In experiments on unstrained Rb2PtS2 (Immm), the volume is 26.33 Å³/atom (diffraction). PET-OMAD-S (machine-learned potential) predicts that orthorhombic rubidium platinum sulfide Rb2PtS2 (#71) (-1.5% biaxial strain in the (001) plane) has an average volume per atom of 25 Å³/atom.
DFT (PBEsol) gives MoN (I4/mmm) (remark: doubtful: it includes the strain energy of another functional's geometry) an energy per atom referenced to the P63mc structure of 327.5 meV atom⁻¹.
DFT (PBEsol) predicts that ZrPbS (P4/nmm) has an average volume per atom of 21 Å³/atom.
EAM (force field) predicts that beta-AuTi3 (#223) (-1% biaxial strain in the (001) plane) has an E(ε) − E(0) of 2.559 meV atom⁻¹ and a mean biaxial stress (tension positive) of -2.273 GPa.
rVV10 gives trigonal tin molybdenum sulfide SnMoS4 (#156) a theoretical energy band gap of 0.0 eV.
DFT (PBEsol) gives tetragonal scandium aluminum nitride ScAlN2 (#141) (-0.8% biaxial strain in the (001) plane) an εzz (z normal to the (001) plane) of 0.492 %.
DFT (PBE) gives monoclinic indium gallium aluminum antimonide InGaAl2Sb4 (#6) (remark: doubtful: the gap is so narrow that the bands may be inverted) an electron band mass of 0.04 m_e.
HSE06+D3(BJ) gives a 2D form of hafnium titanium sulfide Hf3TiS8 a theoretical minimum direct energy gap of 1.447 eV.
DFT (PBEsol) gives rhombohedral SnSi3Ge4 (#160) a density of electronic states g(E) within roughly 0.2 eV on either side of the Fermi level of 0.061 states/eV per atom.
r²SCAN+rVV10 predicts that FeCo2Ni (R-3m) (remark: doubtful: it includes the strain energy of another functional's geometry) has a formation enthalpy of 0.0 eV per atom.
LAK gives Mg3CdZn2O6 (Cm) (+1% biaxial strain in the (001) plane) (remark: doubtful) a harmonic average of the effective mass of holes over crystal directions of 1.129 m_e.
When FeSi (phase not stated) is measured, the saturation moment per atom is 0.1 μB (5 K, disordered alloy, per Fe atom, magnetisation measurements). HSE06 hybrid DFT gives cubic iron monosilicide (#225) (remark: not the ground state) a total magnetic moment per atom of 1.5 μ_B/atom.
In the lab, Li2MnO3 (C2/m) shows an ordered moment of 2.345 μB (for Mn, 6 K, neutron powder diffraction). mBJ predicts that layered Li2MnO3 (C2/m) has a harmonic average of the effective mass of holes over crystal directions of 2.894 m_e and a highest spin magnetic moment among all atomic sites of 2.560 Bohr magnetons.
DFT (PBEsol) gives monoclinic GeSi7 (#6) a theoretical energy band gap of 0.5 eV.
DFT-LDA predicts that monoclinic gold indium bromide AuInBr4 (#12) has an average volume per atom of 27 Å³/atom.
DFT (PBEsol) gives rhombohedral BiLi2SbO6 (#146) (-1.6% biaxial strain in the (0001) plane) an E(ε) − E(0) of 5.823 meV atom⁻¹ and a mean biaxial stress (tension positive) of -4.612 GPa.